Zr<sub>2</sub>Ge in P-62m; AM05 (remark: doubtful: it includes the strain energy of another functional's geometry); formation enthalpy -0.77 eV per atom
Au<sub>7</sub>CuAl<sub>2</sub>(100) surface in I4/mmm, slab thickness = 6.2 Å; DFT-r2SCAN; specific surface energy 1.02 J/m^2
NbTeBr<sub>3</sub> in P2/c, neutral bromine vacancy (site 1 of 3), simulation box of 40 atoms; r²SCAN+D3(BJ); mean radial displacement of the defect's first coordination shell (positive outward) 0.178 Å; largest host-atom relaxation distance 0.243 Å
Ir<sub>6</sub>CoGa<sub>5</sub>(001) surface in Immm, slab thickness = 19.1 Å; DFT-r2SCAN (remark: doubtful); workfunction 5.10 eV
Ti<sub>3</sub>AlIr<sub>4</sub>Co<sub>16</sub> in P-43m; DFT-PBEsol; volume per atom 11.7 Å3/atom
Bi<sub>2</sub>Te<sub>2</sub>S in P-1; DFT-r2SCAN; theoretical largest gap near E<sub>F</sub> 0.338 eV; theoretical ε(lowest unoccupied) − ε(highest occupied) 0.338 eV; vs measured: Bi2Te2S (R-3m): band gap 0.22 eV (polycrystal, from the Seebeck coefficient against temperature)
Ru<sub>2</sub>CuAl<sub>3</sub>(010) surface in Cmmm, slab thickness = 12.5 Å; DFT-PBEsol; specific surface energy 2.23 J/m^2
Mg<sub>2</sub>Si<sub>2</sub>P<sub>3</sub>As in C2, antimony atom occupying a phosphorus lattice site (site 2 of 2), substitution level 1/12; DFT (LDA) (remark: doubtful: it includes the strain energy of another functional's geometry); energy of substitution 1.09 eV
Ta<sub>2</sub>NbC<sub>3</sub>(10-10) surface in P-3m1, slab thickness = 8.2 Å; PET-OMAD-S (machine-learned potential); specific surface energy 3.63 J/m^2
Ta<sub>4</sub>TiC<sub>5</sub> in Immm; N12 (remark: doubtful: it includes the strain energy of another functional's geometry); formation enthalpy -0.73 eV per atom
Ta<sub>2</sub>Ti<sub>2</sub>Cu<sub>3</sub> in P3m1; DFT-HSE06; volume per atom 14.9 Å3/atom
Sn<sub>8</sub>Si<sub>7</sub>C in P1, cobalt atom occupying a silicon lattice site (site 7 of 7), substitution level 1/14; HSE12s; near-Fermi-level density of states (DOS, window half-width ≈ 0.4 eV) 0.131 states/eV per atom
Sc2Rh4ZnIn in C2/m; DFT-r2SCAN; theoretical VBM–CBM gap 0.00 eV
Ge8Se2TeS5 in Cm; DFT-PBEsol; reflectivity at 589 nm 62.81 %; Im(ñ) at 589 nm 4.262; 193 nm refractive index 1.413; Im(ñ) at 193 nm 2.191
Hf<sub>2</sub>Zr<sub>2</sub>S<sub>7</sub>Se in P3m1, neutral sulfur vacancy (site 6 of 7), simulation box of 48 atoms; r²SCAN+rVV10 (remark: doubtful: the moment doesn't fit the electron count, so bands are partly filled on this k-mesh); net spin magnetization integrated over the cell 1.778 μB; largest local spin magnetic moment μ<sub>spin</sub> 0.221 μB
La4PdSeSO in P-1; DFT-PBEsol; D<sub>calc</sub> 6.906 g/cm^3; average distance from each atom to its closest neighbor 2.771 Å; cell length a 8.028 Å; unit cell dimension b 8.120 Å; cell parameter along the c axis 8.140 Å; mean separation ⟨d⟩ between sulfur and its 6 closest neighbors 2.835 Å